Crystal  Symmetry  Case  Method  Remark  Result  lab value
LaRhIn<sub>2</sub>  Cmcm  -  r2SCAN+rVV10  -  magnetic moment 0.00 μB per atom  -
NdPd2Sn2  No. 129  (101)-oriented surface  r2SCAN meta-GGA  -  surface energy 1.08 J/m²  -
CuNi<sub>3</sub>O<sub>6</sub>  R3  -  r2SCAN meta-GGA  -  transmittance of daylight through a film 10 nm thick 27 %; plasmonic quality −ε1/ε2 at 633 nm 0.00; reflectance at 633 nm 44 %; contrast of the reflectance between polarisations at 633 nm 8 points; mean ε2 of the transitions between bands from 800 to 2500 nm 20.4; mean absorption of a small sphere in water from 700 to 1350 nm 7.2 μm² per μm³  -
UAlGe2  No. 123  -  r2SCAN meta-GGA  -  density 8.97 g/cm³; energy above competing phases -25 meV/atom; cohesive energy 4.56 eV/atom; states at Fermi level 0.61 per eV per atom  -
Ba<sub>2</sub>Lu<sub>2</sub>O<sub>5</sub>  Ima2  -  r2SCAN with independent particles and HSE06's gap  -  Abbe number 38.2; spread of the onset of absorption between polarisations 0.91 eV; electronic permittivity by independent particles 3.61; limiting solar efficiency of a film 500 nm thick 0.0 %; absorption coefficient at 589 nm 0.00 per μm  -
TiW<sub>2</sub>Si<sub>6</sub>  I4/mmm  -  r2SCAN meta-GGA  -  density 7.94 g/cm³; energy above competing phases 53 meV/atom; cohesive energy 5.74 eV/atom; states at Fermi level 0.22 per eV per atom  -
Sc<sub>3</sub>Pd<sub>5</sub>  Cmcm  -  r2SCAN meta-GGA  -  density 8.20 g/cm³; energy above competing phases -5 meV/atom; cohesive energy 4.99 eV/atom; states at Fermi level 0.39 per eV per atom  -
rhombohedral LaGaO3  R-3c  -  HSE06 hybrid DFT  -  volume 11.8 Å³ per atom  volume = 11.91 Å³/atom (diffraction)
Zr<sub>3</sub>GeN  Cmcm  -  phonons alone in r2SCAN, at 300 K  -  mean free path of electrons at 300 K in r2SCAN, with any correction for spin-orbit coupling 5.6 nm; phonon-limited resistivity at 300 K 36.78 μΩ cm  -
Nd<sub>2</sub>RuAl<sub>3</sub>  P6<sub>3</sub>/mmc  -  r2SCAN+rVV10  -  density 6.44 g/cm³; energy above competing phases -26 meV/atom; states at Fermi level 0.37 per eV per atom  -
Ag2MgSnS4  P-42m  -  r2SCAN meta-GGA  -  volume 23.9 Å³ per atom  -
Ga<sub>3</sub>Ge  Fm-3m  -  r2SCAN meta-GGA  -  density 6.38 g/cm³; energy above competing phases 270 meV/atom; cohesive energy 2.83 eV/atom; states at Fermi level 0.43 per eV per atom  -
GaVO<sub>3</sub>  P6<sub>3</sub>/mmc  -  r2SCAN+U  -  formation energy -2.29 eV per atom  -
Sr<sub>3</sub>Ga<sub>2</sub>O<sub>6</sub>  R-3  -  HSE06 hybrid DFT  -  calculated least direct gap 4.47 eV; calculated band gap with spin-orbit coupling 4.45 eV; density 4.63 g/cm³; energy above competing phases 45 meV/atom  -
CsLi<sub>2</sub>BS<sub>3</sub>  Pnma  (011) slab  r2SCAN+rVV10  -  ionization energy 4.79 eV  -
Sc<sub>3</sub>CBi  Pm-3m  (100) slab  r2SCAN meta-GGA  -  surface energy 0.98 J/m²  -
Sc<sub>3</sub>CoGa<sub>5</sub>  Amm2  (122) slab  r2SCAN meta-GGA  -  surface energy 1.47 J/m²  -
Ba<sub>2</sub>SrY<sub>2</sub>Cu<sub>2</sub>PtO<sub>10</sub>  C2/m  temperature: 300  HSE06 hybrid DFT  -  share of the heat-carrying phonons' scattering that is by four-phonon collisions at 300 K by the Boltzmann equation in HSE06 8.6 %; free path beyond which half of the heat is carried at 300 K by the Boltzmann equation in HSE06 17.6 nm  -
Na2Ti3O7-type Li<sub>2</sub>Ti<sub>3</sub>O<sub>7</sub>  -  -  HSE06 hybrid DFT  -  magnetic moment 0.00 μB per atom  -
VCo  Pm-3m  -  r2SCAN meta-GGA  -  bulk modulus 210 GPa  -
SrP<sub>2</sub>O<sub>6</sub>  P2<sub>1</sub>/c  -  r2SCAN meta-GGA  -  formation energy -2.73 eV per atom  SrP2O6 (phase not stated): formation enthalpy = -587.5 kcal/mol (derived from vapour pressure data, Knudsen effusion)
RbMn<sub>6</sub>O<sub>12</sub>  P-1  -  r2SCAN meta-GGA  the magnetic order is undecided  largest atomic moment 3.05 μB; magnetisation 0.22 T; lead of parallel spins over the best other order -37 meV per magnetic atom  -
Mg<sub>2</sub>SiO<sub>4</sub>  Cmc2<sub>1</sub>  -  HSE06 hybrid DFT  -  calculated least direct gap 6.75 eV  Mg2SiO4 (Pnma): optical gap = 8.4 eV (optical absorption and reflectivity)
LaPt<sub>2</sub>B<sub>2</sub>C  I4/mmm  -  the RPA on the rivals' mixture (on r2SCAN's orbitals)  -  energy above the rivals' mixture by the RPA 25 meV per atom  -